First-principles data

[HSE06+D3] KTlO (space group R-3m): calculated band-gap energy = 1.8 eV
[PET-OMat-S (machine-learned potential)] Sc2TeSe3 (space group P1), -1.5% biaxial strain in the (010) plane: average volume per atom = 26 Å³/atom
[r2SCAN meta-GGA] TlBiS2 (thallium bismuth sulfide) (space group R-3m): lowest zone-centre optic mode frequency (negative when imaginary) = 39.18 cm⁻¹
[SCAN] InGa5ScP7 (indium gallium scandium phosphide) (space group R3m): calculated minimum direct energy gap = 1.462 eV
[HSE06 hybrid DFT] VS2 (vanadium sulfide) (space group R-3m), using the NbS2 cell parameters: highest spin moment of any atom = 1.220 Bohr magnetons
[r2SCAN meta-GGA] LaHS2 (space group P21/m) (remark: without LO-TO splitting): highest phonon wavenumber at q = 0 (without LO–TO splitting) = 2676 cm⁻¹
[r2SCAN meta-GGA] MgZn5S4Te2 (space group P3m1) (remark: without LO-TO splitting): highest phonon wavenumber at q = 0 (without LO–TO splitting) = 343 cm⁻¹
[DFT-LDA] MgZrCuAg intermetallic (space group F-43m), using the MgZrAuAg cell parameters: D(E) averaged from about 0.2 eV below to about 0.2 eV above E_F = 0.508 states/eV per atom, mean Fermi velocity ⟨v_F⟩ = 4.555 10⁵ m/s
[rVV10] Ta3ZrSi2Ge2Te4 (space group Fmm2): K_0 = 53 GPa
[HSE06 hybrid DFT] SrSnSe2 (space group Cm): average volume per atom = 30 Å³/atom
[r2SCAN meta-GGA] full-Heusler Rh2LiSi: lowest zone-centre optic mode frequency (negative when imaginary) = 230.0 cm⁻¹
[DFT-LDA] RuPtCoNi5 intermetallic (space group P4/mmm): magnetic moment per atom = 0.4 μ_B/atom
[PET-OMat-S (machine-learned potential)] ScZrRuCo intermetallic (space group P4mm), +2.4% biaxial strain in (100), no Poisson relaxation (remark: without LO-TO splitting): highest phonon wavenumber at q = 0 (without LO–TO splitting) = 274 cm⁻¹
[DFT (PBEsol)] Mg3RhCu2 intermetallic (space group P4/mmm): elastic modulus C33 = 106.8 GPa, elastic modulus C44 = 67.76 GPa, Drude ħω_p (rms average over x, y and z) = 6.369 eV, free-carrier plasma energy in the ab plane = 6.169 eV, Drude plasma energy ħω_p along the c axis = 6.751 eV, directionally averaged resistivity–mean free path product = 10.63 10⁻¹⁶ Ω m²
[r2SCAN meta-GGA] YLaAgCu intermetallic (space group F-43m): average volume per atom = 24 Å³/atom
[HSE06 hybrid DFT] MgHf3O4 (magnesium hafnium oxide) (space group Pm-3m): enthalpy of formation = -1.9 eV atom⁻¹
[r²SCAN+rVV10] CsHSe (space group I4mm): unit-cell edge length a = 5.159 Å, c = 8.056 Å, calculated density = 3.298 g/cc, ⟨d_NN⟩ = 2.021 Å
[DFT (PBEsol)] ScZrZn2 intermetallic (space group Fm-3m): elastic Debye temperature θ_D = 346.1 K
[rVV10] Hf3SSe3Te2 (space group P3m1): K_0 = 33 GPa
[WC] AuNiO2 (gold nickel oxide) (space group R-3m): magnetic moment per atom = 0.2 μ_B/atom
[DD-r²SCANH] Cu2CdSiSTe2Se (space group Cm), +3.6% shear strain between [100] and [010]: calculated band-gap energy = 1.3 eV
[r2SCAN meta-GGA] NbMoN (space group P4/nmm): electron-phonon resistivity at 300 K = 14 micro-ohm cm
[DFT (PBEsol)] MgBe2Se3 (magnesium beryllium selenide) (space group Cc): K_0 = 66 GPa
[PET-OMat-S (machine-learned potential)] Ga2Se2Te (space group I41md), -0.5% uniaxial deformation along [001]: average volume per atom = 30 Å³/atom; vs measured: unstrained Ga2Se2Te (I41md): volume = 28.26 Å³/atom (diffraction)
[WC] tetragonal TiPbO3, +1.5% uniaxial deformation along [110]: calculated band-gap energy = 1.7 eV
[HSE06 hybrid DFT] Sn3Pb3S2Se4 (space group C2), +1% biaxial strain in the (010) plane: calculated minimum direct energy gap = 0.370 eV
[HISS] V3WSi3Ge (space group Pm): calculated band-gap energy = 0.0 eV
[r²SCAN+SOC] Zr5TaSi4 (zirconium tantalum silicide) (space group P4/m): average volume per atom = 18 Å³/atom
[MS-B86bl] Y2PtNi intermetallic (space group P4/mmm): enthalpy of formation = -0.8 eV atom⁻¹
[vdW-DF-cx] Au2Pt (space group Immm): D(E) averaged from about 0.2 eV below to about 0.2 eV above E_F = 0.415 states/eV per atom, mean Fermi velocity ⟨v_F⟩ = 7.652 10⁵ m/s, Drude ħω_p (rms average over x, y and z) = 6.614 eV, directionally averaged resistivity–mean free path product = 9.801 10⁻¹⁶ Ω m²
[r2SCAN meta-GGA] ZnAl2SnN4 (zinc aluminum tin nitride) (space group I-42m): hole eff. mass (directional harmonic avg.) = 0.484 m_0
[PET-OMAD-S (machine-learned potential)] Y2PTe (space group C2/m): average volume per atom = 25 Å³/atom